Crystal & Space group & System & Functional & Remark & Result & experiment \\
\hline
γ-BWO & - & - & r2SCANh & - & atomic volume 13.8 Å3/atom & volume 13.55 Å³/atom (diffraction) \\
Mn2Ti4Si5 & Ibam & - & r²SCAN & - & volumetric mass density 4.84 g cm⁻³; energy above the convex hull of competing phases 14 meV atom⁻¹; cohesive energy of the solid 5.08 eV/atom; density of states at the Fermi energy 0.36 per eV per atom & - \\
IrZr6Sb2 & P-62m & - & the Boltzmann equation for a metal (r2SCAN, scaled by Ziman's formula, with PBEsol's spin-orbit correction) & - & electrical resistivity due to phonon scattering at 77 K in the Ziman approximation, using r2SCAN with any correction for spin-orbit interaction 9.23 micro-ohm cm & - \\
heazlewoodite-type trinickel diselenide (01-12) surface & - & non-spin-polarized & r²SCAN & - & surface energy per unit area 0.60 J m-2 & - \\
CsCrO3F (cesium fluorochromate) & Cc & - & HSE06 with spin-orbit coupling & - & theoretical electronic band gap 4.44 eV & - \\
TlAu2TbAs2 & P-3m1 & - & r²SCAN & 4f moments left out & total magnetic moment per atom 0.00 μ_B/atom & - \\
SrSnGeO5 & P-1 & gap: G0W0 & the Bethe-Salpeter equation (on r2SCAN's bands) & - & E_b^BSE (lowest singlet exciton) 0.421 eV; splitting between the lowest singlet and the lowest bright exciton 321 meV; splitting between the lowest singlet and the first non-dark singlet 321 meV; singlet–triplet exchange splitting of the lowest exciton 112.3 meV & - \\
PtPb2O4 & Pbam & - & HSE06 & - & theoretical direct band gap 1.55 eV; theoretical band gap with SOC 1.39 eV & - \\
InGa2P3 & Cc & - & Boltzmann equation in r2SCAN+rVV10 & - & off-diagonal fraction κ_OD/κ_L at 300 K (BTE, r2SCAN) 0.23 %; κ_ph anisotropy ratio (max/min, 300 K, r2SCAN-BTE) 1.14; worst-direction phonon thermal conductivity k_ph at 300 K (Boltzmann transport, r2SCAN) 36.49 W/(m K); average frequency-normalised phonon linewidth at 300 K (Boltzmann transport, r2SCAN) 0.32 %; isotropically averaged lattice contribution to the thermal conductivity at 300 K (vdW-corrected r2SCAN) 38.4 W/(m K) & - \\
Ag2HgSiTe2Se2 & C2 & (001) surface & r²SCAN & - & surface energy per unit area 0.24 J m-2 & - \\
Zn3BeTe4 & P-43m & (331) surface & r²SCAN & - & surface energy per unit area 0.45 J m-2 & - \\
Ni5GeO10B2 & Pmc2_1 & - & r2SCAN+U & - & theoretical electronic band gap 0.84 eV & - \\
Cr3S4-type tricobalt tetraselenide & - & - & r2SCAN+rVV10 & - & atomic volume 16.6 Å3/atom & volume 16.40 Å³/atom (diffraction) \\
KI3 & Pnma & - & r²SCAN & - & total magnetic moment per atom 0.00 μ_B/atom & - \\
ordered Hf0.5Zr0.5S & R-3m & - & r2SCAN+rVV10 & - & Drude plasma frequency for E ∥ a 8.52 eV; plasma frequency ω_p along b 8.52 eV; c-axis plasma frequency 8.42 eV; intraband plasma frequency maximised over crystal directions 8.52 eV & - \\
ZnMg3N & Pm-3m & - & r²SCAN & - & E_f -0.38 eV/atom & - \\
MnBaP2O7 & P-1 & - & r2SCAN+U & - & volumetric mass density 4.16 g cm⁻³; energy above the convex hull of competing phases -7 meV atom⁻¹ & - \\
BiAuCa & F-43m & - & r2SCAN+rVV10 & - & atomic volume 27.0 Å3/atom & volume 26.80 Å³/atom (diffraction) \\
Mg3CdTe4 & P-4m2 & (114) surface & r2SCAN+rVV10 & - & ionisation energy 5.93 eV & - \\
ZnMg2As2 & P3m1 & - & MPB, on r2SCAN with the gap of HSE06 & - & smallest distance between the centers of two waveguides for 1550 nm light 1047 nm & - \\
Cr3AlCa6Si6O24 (1 0 -1) surface & C2/c & - & r2SCAN+U & - & surface energy per unit area 1.67 J m-2 & - \\
Y6TeO12 & R-3 & - & Boltzmann equation in the hybrid HSE06 & - & fractional contribution of the wave-like channel to κ_ph at T = 300 K (BTE, HSE06 force constants) 7.26 %; lattice thermal conductivity anisotropy κ_max/κ_min at 300 K (HSE06) 1.28; κ_L along the lowest-κ_L direction (HSE06, 300 K) 5.38 W/(m K); average frequency-normalised phonon broadening at 300 K at the HSE06 level 1.8 %; average lattice thermal conductivity at 300 K from the Boltzmann transport equation (HSE06) 5.88 W/(m K) & - \\
Y5Te7 & C2/m & - & r2SCAN+rVV10 & - & volumetric mass density 5.81 g cm⁻³; energy above the convex hull of competing phases 34 meV atom⁻¹; cohesive energy of the solid 4.92 eV/atom; density of states at the Fermi energy 0.23 per eV per atom & - \\
Hf2Te (20-21) surface & P6_3/mmc & - & r2SCAN+rVV10 & - & work function Φ 3.97 eV & - \\
Sc5SbTe4 & R-3m & - & phonons alone in r2SCAN, at 300 K & - & electron mean free path λ at 300 K (r2SCAN) 5.4 nm & - \\
Bi4P3S & Pm & - & r2SCAN+rVV10 & - & atomic volume 25.3 Å3/atom & - \\
In2SiO5 & C2/c & - & HSE06, of the electrons alone, at long wavelengths & - & birefringence δ 0.032; refractive index (RI) 1.832 & - \\
ZrTeSe & P3m1 & - & r2SCAN+rVV10 & without scattering by electrons & r2SCAN-BTE orientationally averaged lattice thermal conductivity at 300 K in the isotopically pure limit 7.07 W/(m K) & - \\
GaTlSe3 & P2_1/c & - & r2SCAN's bands fitted to HSE06's (with spin-orbit coupling) & - & band gap used in the calculation (HSE06 with spin-orbit coupling) 2.13 eV & - \\
zinc-blende gallium antimonide & F-43m & - & r2SCAN+rVV10 & - & volumetric mass density 5.59 g cm⁻³; energy above the convex hull of competing phases -206 meV atom⁻¹; cohesive energy of the solid 3.12 eV/atom & density 5.65 g/cm³ (zinc blende), cohesive energy 580 kJ/mol (zinc blende) \\
Ca6N3I2Cl & P-3m1 & - & r²SCAN & - & r2SCAN electronic dielectric constant 4.87 & - \\
CuGeAsS & Pmn2_1 & - & r²SCAN & - & volumetric mass density 5.02 g cm⁻³; energy above the convex hull of competing phases -15 meV atom⁻¹; cohesive energy of the solid 3.66 eV/atom & - \\